Simulation summary

| formula | symmetry | case | theory | remark | result | measured |
|---|---|---|---|---|---|---|
| Hf2S6Sn | C2/m | two-dimensional crystal, 1-layer | GGA-PBEsol | - | electron affinity 5.53 eV | - |
| AlMoNb | P3m1 | - | r2SCAN+SOC | - | density of states within about 0.2 eV of the Fermi level 0.466 states/eV per atom; mean Fermi velocity 4.258 10⁵ m/s | - |
| ordered Hf1.5Ti0.5N | Amm2 | (010) facet, film 7.5 angstroms in thickness | GGA-PBEsol | - | work function 3.63 eV | - |
| ordered PbTe0.5Se0.5 | - | two-dimensional crystal | GGA-PBE | - | calculated band gap 1.11 eV | - |
| Cs2ReCl6 (cesium hexachlororhenate) | Fm-3m | V_{Re}^×, 36-atom simulation cell, with respect to the elemental phases | GGA-PBE | doubtful | formation energy 6.17 eV | - |
| NiAs-type CrSb | P63/mmc | (10-10) surface, 6.8 Å film | GGA-PBEsol | - | net magnetic moment 1.49 μB per atom | - |
| LiNbO2 | P63/mmc | N substituting for O, 1 in 16 | optB88-vdW | doubtful: it includes the strain energy of another functional's geometry | substitution energy 2.92 eV | - |
| AlB3N4 | P-43m | - | GGA-PBE | - | density 3.392 g/cm³; mean distance to the nearest neighbour 1.645 Å; lattice constant a 3.838 Å; mean distance from B to its 4 nearest neighbours 1.625 Å; mean distance from Al to its 4 nearest neighbours 1.785 Å | - |
| CoF4Na | Cmmm | O_{F} (next to 1 Co), 25% O-doped | GGA-PBEsol | - | lattice constant a 6.778 Å; lattice constant b 7.083 Å; lattice constant c 3.099 Å; mean distance from the doped site to its nearest neighbour 1.608 Å; change in volume per atom -2.787 % | - |
| CaMn2Ge2 | I4/mmm | (100) surface, 5.9 Å film | GGA-PBEsol | - | density of states within about 0.2 eV of the Fermi level 0.653 states/eV per atom; spin polarisation near the Fermi level -30.21 %; largest spin moment on one atom 2.821 μB | - |
| Al2InN2P | P3m1 | - | LAK | - | density of states within about 0.4 eV of the Fermi level 0.047 states/eV per atom | - |
| AlAs3GaIn | Imm2 | (010) facet, film 6.2 angstroms in thickness | GGA-PBE | - | mean distance to the nearest neighbour 2.522 Å; distance between the film's outermost nuclei 4.776 Å; shortest distance between two atoms 2.470 Å | - |
| β-indium monoselenide | - | Zn_{In}, 1 in every 16 substituted | PBE0 | doubtful | net spin moment of the cell 0.500 μB; largest spin moment on one atom 0.045 μB | - |
| Mg4CdZnAs4 | P1 | neutral Cd-on-As antisite (next to 1 Cd, 4 Mg and 2 Zn), 30-atom cell, from the pure elements | PET-OMAD-S (machine-learned potential) | - | formation energy 1.95 eV | - |
| rhombohedral LaFeO3 | R-3c | - | GGA-PBE | - | volume 11.8 Å³ per atom | LaFeO3 (Pnma): volume = 12.14 Å³/atom (275 K, diffraction) |
| Ge6Si | C2/m | Sb_{Ge} (site 3 of 6), 1 in every 36 substituted | AM05 | doubtful: it includes the strain energy of another functional's geometry | substitution energy 0.84 eV | - |